## TiSi₂O₆ in C222, at 3 GPa
PBEsol results
lattice constant a: 5.110 Å
lattice constant b: 9.318 Å
lattice constant c: 5.793 Å
density: 2.408 g/cm³
mean distance to the nearest neighbour: 1.634 Å

## La₄N₃F₃ in P2/m, under biaxial strain of -4.5% in the (001) plane
PBE results
lattice constant a: 6.201 Å
lattice constant b: 3.749 Å
lattice constant c: 7.557 Å
density: 6.199 g/cm³
mean distance to the nearest neighbour: 2.425 Å
shortest distance from La to its first shell of neighbours: 2.277 Å

## LuYO₃ in P3m1, under biaxial strain of -2% in the (0001) plane
r²SCAN results
lattice constant a: 3.547 Å
lattice constant c: 17.79 Å
density: 8.017 g/cm³
mean distance to the nearest neighbour: 2.220 Å
shortest distance from O to its first shell of neighbours: 2.135 Å
longest distance from O to its first shell of neighbours: 2.541 Å

## Al₆WZr in C2/m
PBEsol results
lattice constant a: 9.396 Å
lattice constant b: 3.844 Å
lattice constant c: 7.700 Å
density: 5.708 g/cm³
mean distance to the nearest neighbour: 2.699 Å
β of the conventional cell: 113.9 °

## Al₅AgS₈ in F4̄3m, at 9 GPa
PBE results
lattice constant a: 9.893 Å
density: 3.425 g/cm³
mean distance to the nearest neighbour: 2.302 Å
shortest distance from Al to its first shell of neighbours: 2.284 Å
longest distance from Al to its first shell of neighbours: 2.456 Å
change in volume: -8.458 %
measured: Ag0.5Al2.5S4 (alloy, spinel, Fd-3m) at ambient pressure: density 3.26 g/cm³ (X-ray density)

## Ruddlesden-Popper Ba2ZrO4 in I4/mmm, +3% uniaxial strain along [110]
PBE results
lattice constant a: 4.272 Å
lattice constant c: 13.47 Å
density: 5.813 g/cm³
mean distance to the nearest neighbour: 2.273 Å
shortest distance from Zr to its first shell of neighbours: 2.117 Å
longest distance from Zr to its first shell of neighbours: 2.136 Å
measured: unstrained Ba2ZrO4 (I4/mmm): a = 4.205, c = 13.587 Å (diffraction)

## polar orthorhombic zirconium(IV) oxide, under uniaxial strain of +1.5% in the [010] direction
PBE results
lattice constant a: 5.301 Å
lattice constant b: 5.179 Å
lattice constant c: 5.111 Å
density: 5.832 g/cm³
mean distance to the nearest neighbour: 2.089 Å
shortest distance from Zr to its first shell of neighbours: 2.060 Å
measured: ZrO2 (Pca21): a = 5.26, b = 5.068, c = 5.077 Å (diffraction, on the paper's own axes); unstrained ZrO2 (baddeleyite, P21/c): density 5.89 g/cm³

## Mg5Cd2O7 in C2/m
PBEsol results
lattice constant a: 9.830 Å
lattice constant b: 4.395 Å
lattice constant c: 6.898 Å
density: 5.161 g/cm³
mean distance to the nearest neighbour: 2.095 Å
β of the conventional cell: 98.23 °

## Ni₂CoFe in Pmmm, under biaxial strain of -1% in the (001) plane
PBEsol results
lattice constant a: 2.416 Å
lattice constant b: 3.514 Å
lattice constant c: 4.918 Å
density: 9.232 g/cm³
mean distance to the nearest neighbour: 2.416 Å
shortest distance from Ni to its first shell of neighbours: 2.416 Å

## AgW in Cmmm
PBE results
lattice constant a: 2.995 Å
lattice constant b: 4.503 Å
lattice constant c: 4.994 Å
density: 14.38 g/cm³
mean distance to the nearest neighbour: 2.704 Å

## ZnNi2O4 in Fd-3m, +3.6% biaxial strain in the (111) plane
PBE results
lattice constant a: 8.401 Å
density: 5.544 g/cm³
mean distance to the nearest neighbour: 1.974 Å
shortest distance from O to its first shell of neighbours: 1.968 Å
longest distance from O to its first shell of neighbours: 2.041 Å
strain normal to the (111) plane: -2.999 %

## Ni₂CuO₃ in C2/m, under uniaxial strain of -0.8% in the [001] direction
PBEsol results
lattice constant a: 5.107 Å
lattice constant b: 8.815 Å
lattice constant c: 5.054 Å
density: 7.136 g/cm³
mean distance to the nearest neighbour: 1.993 Å
shortest distance from Ni to its first shell of neighbours: 1.981 Å

## Ta2AsP in Imm2
PBE results
lattice constant a: 3.378 Å
lattice constant b: 3.418 Å
lattice constant c: 11.59 Å
density: 11.61 g/cm³
mean distance to the nearest neighbour: 2.559 Å
shortest distance from As to its first shell of neighbours: 2.610 Å

## TaTiPb₂O₆ in P4/mmm, under uniaxial strain of -0.8% in the [110] direction
PBE results
lattice constant a: 4.027 Å
lattice constant c: 8.101 Å
density: 9.346 g/cm³
mean distance to the nearest neighbour: 2.156 Å
shortest distance from Ti to its first shell of neighbours: 2.013 Å
longest distance from Ti to its first shell of neighbours: 2.036 Å

## TaScPb₂S₆ in C2/m
PBE results
lattice constant a: 11.79 Å
lattice constant b: 6.922 Å
lattice constant c: 6.984 Å
density: 5.971 g/cm³
mean distance to the nearest neighbour: 2.556 Å
β of the conventional cell: 125.7 °

## barium indium niobate (Ba₂InNbO₆) in P4/mmm, under biaxial strain of +2% in the (001) plane
PBEsol results
lattice constant a: 4.204 Å
lattice constant c: 8.275 Å
density: 6.568 g/cm³
mean distance to the nearest neighbour: 2.193 Å
shortest distance from Ba to its first shell of neighbours: 2.845 Å
longest distance from Ba to its first shell of neighbours: 3.058 Å